Simulation summary

GGA-PBEsol predicts that Y2CrN [R-3m] (-1.5% biaxial strain in the (0001) plane) has a volume of 18 Å³ per atom.
HSE06 hybrid DFT predicts that ordered In₀.₆Al₀.₄P₀.₈Sb₀.₂ [Imm2, no. 44] (+0.8% uniaxial strain along [100]) has a volume of 25 Å³ per atom.
r2SCAN meta-GGA predicts that RbLiZnF₆ [P312, no. 149] (-0.75% uniaxial strain along [0001]) has a volume of 15 Å³ per atom.
HSE06 hybrid DFT gives SrNa₂SiTe₄ [I4̄2m, no. 121] a volume of 34 Å³ per atom.
HSE06 hybrid DFT gives NaNO2 [Imm2] a volume of 14 Å³ per atom. In experiments on it, the volume is 13.92 Å³/atom (diffraction).
GGA-PBEsol predicts that HgZnSe2 [R3m] has a volume of 25 Å³ per atom.
PET-OMat-S (machine-learned potential) gives TaV₃Sn₄ [Amm2, no. 38] a volume of 20 Å³ per atom.
PET-OMat-S (machine-learned potential) predicts that TaWMo2 [Cmmm] has a volume of 16 Å³ per atom.
HSE06 hybrid DFT gives Ge₂Si₅C [Amm2, no. 38] a volume of 18 Å³ per atom.
BEEF-vdW predicts that Cd₂HgAsI₃ [Pm, no. 6] has a volume of 42 Å³ per atom.
revTPSS predicts that Zr₂Al [I4/mmm, no. 139] has a volume of 20 Å³ per atom.
HSE06 hybrid DFT predicts that SrNiTeO6 [P312] has a volume of 13 Å³ per atom.